{"formula": "SnNi2LaP(100) surface", "sg": "P4/nmm, No. 129", "case": "4.3 Å film", "xc": "vdW-DF-cx", "work function [eV]": 3.68}
{"formula": "HfScNi2Al10", "sg": "I4/mmm", "xc": "MS-PBEl", "density of states within about 0.4 eV of the Fermi level [states/eV per atom]": 0.343}
{"formula": "Ag4B4TeSSe6", "sg": "P1, No. 1", "xc": "DFT-r2SCAN", "median energy of the optical transitions [eV]": 5.053, "energy of mixing from Ag2B2SSe3 and Ag2B2TeSe3 in the P1 structure [meV/atom]": -1.863}
{"formula": "Ga5Mg(110) surface", "sg": "C2/m, No. 12", "case": "3.7 Å film", "xc": "DFT-HSE06", "density of states within about 0.2 eV of the Fermi level [states/eV per atom]": 0.361}
{"formula": "Ti3WO8", "sg": "Pmm2, No. 25", "xc": "DFT-HSE06", "density of states within about 0.4 eV of the Fermi level [states/eV per atom]": 0.141, "spin polarisation near the Fermi level [%]": 76.02, "largest spin moment on one atom [μB]": 0.644}
{"formula": "PtSrO3", "sg": "Cmcm, No. 63", "case": "neutral interstitial H, 30-atom cell, from the pure elements", "xc": "DFT-HSE06", "remark": "doubtful: it includes the strain energy of another functional's geometry", "formation energy [eV]": 0.71}
{"formula": "Ga2CuPd3(110) surface", "sg": "P4/mmm, No. 123", "case": "6.6 Å film", "xc": "DFT-HSE06", "calculated band gap [eV]": 0.00}
{"formula": "Fe2LaPN", "sg": "Cmcm, No. 63", "xc": "DFT-r2SCAN", "density of states within about 0.2 eV of the Fermi level [states/eV per atom]": 0.655}
{"formula": "Ti4AuIn3", "sg": "P4/mmm", "case": "(110) surface, 6.2 Å film", "xc": "DFT (LDA)", "density of states within about 0.2 eV of the Fermi level [states/eV per atom]": 1.382}
{"formula": "InCuS2", "sg": "Pna21, No. 33", "xc": "DFT-r2SCAN", "formation energy [eV per atom]": -0.65, "experiment": "InCuS2 (I-42d): formation enthalpy -222 kJ/mol (give or take 0.034, from 902 to 1,110 K, by Knudsen-cell mass spectrometry)"}
{"formula": "Rh6Ta7(10-11) surface", "sg": "R-3m, No. 166", "case": "13.3 Å film", "xc": "DFT-r2SCAN", "work function [eV]": 4.32}
{"formula": "Co2PtNi2Al5", "sg": "P4/mmm", "xc": "MACE-MPA-0 (machine-learned potential)", "formation energy [eV per atom]": -0.69}
{"formula": "Al3NiRh2", "sg": "P4/mmm, No. 123", "xc": "OFR2", "density of states within about 0.4 eV of the Fermi level [states/eV per atom]": 0.388}
{"formula": "AlPt3Ca2Ge4", "sg": "P-4m2, No. 115", "case": "neutral interstitial H, 30-atom cell", "xc": "r²SCAN+SOC", "density of states within about 0.4 eV of the Fermi level [states/eV per atom]": 0.345}
{"formula": "Ti2TaBa3O9", "sg": "P-3m1, No. 164", "xc": "SevenNet-0 (machine-learned potential)", "formation energy [eV per atom]": -3.10}
{"formula": "Al6P5As", "sg": "C222", "case": "Cd substituting for Al (next to 1 As and 3 P), 1 in 24", "xc": "MACE-MPA-0 (machine-learned potential)", "substitution energy [eV]": 1.21}
{"formula": "ZnPtZr", "sg": "P-62m, No. 189", "xc": "r²SCAN+D3(BJ)-ATM", "volume [Å³ per atom]": 17.2}
{"formula": "β-WP2", "case": "Pb incorporated on the W sublattice, 1 in 12", "xc": "HSEsol", "density of states within about 0.4 eV of the Fermi level [states/eV per atom]": 0.193}
{"formula": "CsPS3", "sg": "Immm, No. 71", "case": "neutral Cs monovacancy, 40-atom cell, from the pure elements", "xc": "DFT (LDA)", "remark": "doubtful: it includes the strain energy of another functional's geometry", "formation energy [eV]": 4.41}
{"formula": "AlYO3", "sg": "Imma, No. 74", "xc": "DFT-r2SCAN", "remark": "doubtful", "hole mass (harmonic mean over directions) [m_e]": 1.021}
{"formula": "NiTiSc", "sg": "P-62m, No. 189", "case": "vanadium incorporated on the Ti sublattice, 1 in 9", "xc": "BEEF-vdW", "remark": "doubtful: it includes the strain energy of another functional's geometry", "substitution energy [eV]": 0.52}
{"formula": "GaNiPt4", "sg": "Cmmm, No. 65", "xc": "DFT-PBEsol", "magnetic moment [μB per atom]": 0.10}
{"formula": "ordered Ge0.25Si0.75", "sg": "P3m1, No. 156", "case": "Sn incorporated on the Si sublattice (site 3 of 6), 1 in 24", "xc": "DFT-PBEsol", "substitution energy [eV]": 0.51}
{"formula": "Rh5RuY6", "sg": "Cmmm, No. 65", "case": "neutral antisite Ru on the Y sublattice (next to 6 Rh and 2 Ru), 36-atom cell", "xc": "SG4", "density of states within about 0.4 eV of the Fermi level [states/eV per atom]": 0.610}